Simulation summary

Formula; Symmetry; Case; Method; Volume per atom [A^3/atom]; observed
ε-tantalum nitride; P-62m, #189; -; r²SCAN; 11; volume 11.34 Å³/atom (diffraction)
wurtzite zinc telluride; P63mc, #186; -; GGA-PBEsol; 28; volume 27.59 Å³/atom (diffraction)
monoclinic HfWO5; Cm, #8; -; GGA-PBEsol; 14; -
tetragonal Sr2BiTaO6; P4/mmm, #123; -; GGA-PBE; 16; -
hexagonal La2Pb; P63/mmc, #194; -; r²SCAN; 33; -
NbRuCuAl; Pmmm; -; r²SCAN; 14; -
Ag3In3Sn2; Pmm2; at 4 GPa; r²SCAN; 22; -
trigonal ordered SnS0.5Se1.5; P3m1, #156; -; PBE+D3(BJ); 25; -
Sn2Ge3Si3; P3m1; at 8 GPa; GFN1-xTB (tight binding); 23; -
monoclinic SnGe2Se3; C2/m, #12; under 1.5 GPa pressure; PET-OMat-S (machine-learned potential); 24; -
trigonal Ga2AlAs3; P3m1, #156; (0001)-plane biaxial strain: +1.5%; PET-OMAD-S+D3(BJ) (machine-learned potential); 23; -
tetragonal MnFePdNi9; P4mm, #99; -; GGA-PBEsol; 11; -
orthorhombic Ta2O5 (tantalum pentoxide); Pmm2, #25; (001)-plane biaxial strain: -1%; PET-OMAD-S+D3(BJ) (machine-learned potential); 12; unstrained Ta2O5 (Pmmm): volume 12.73 Å³/atom (diffraction)
zinc-blende ZnS; F-43m; -2.4% biaxial strain in the (001) plane; GGA-PBEsol; 19; unstrained ZnS (F-43m): volume 19.09 Å³/atom (diffraction)
cubic SrCaFeNbO6; F-43m, #216; -; MACE-MPA-0 (machine-learned potential); 13; -
Ga6Sb5As; P3m1; -; MACE-MPA-0 (machine-learned potential); 29; -
rutile magnesium fluoride; P42/mnm, #136; -0.8% [110] uniaxial strain; GGA-PBE; 11; unstrained MgF2 (P42/mnm): volume 10.73 Å³/atom (diffraction)
rhombohedral Hg2AsBr; R3m, #160; -; SevenNet-0 (machine-learned potential); 33; -
hafnium indium carbide MAX phase; P63/mmc, #194; -; SevenNet-0 (machine-learned potential); 18; -
rhombohedral ordered In0.5Ga0.5N; R-3m, #166; -; optB88-vdW; 12; -
tetragonal RbAgCuBr4; I-4m2, #119; -; MACE-MPA-0 (machine-learned potential); 36; -
KLiTa2O6; Pmm2; -; MACE-MPA-0 (machine-learned potential); 13; -
Co2MoVP4; P-6m2; -1.5% uniaxial strain along [0001]; MACE-MPA-0 (machine-learned potential); 13; -
rhombohedral ordered TiTa0.5Nb0.5Co4; R3m, #160; +4.5% [11-20] uniaxial strain; MACE-MPA-0 (machine-learned potential); 13; -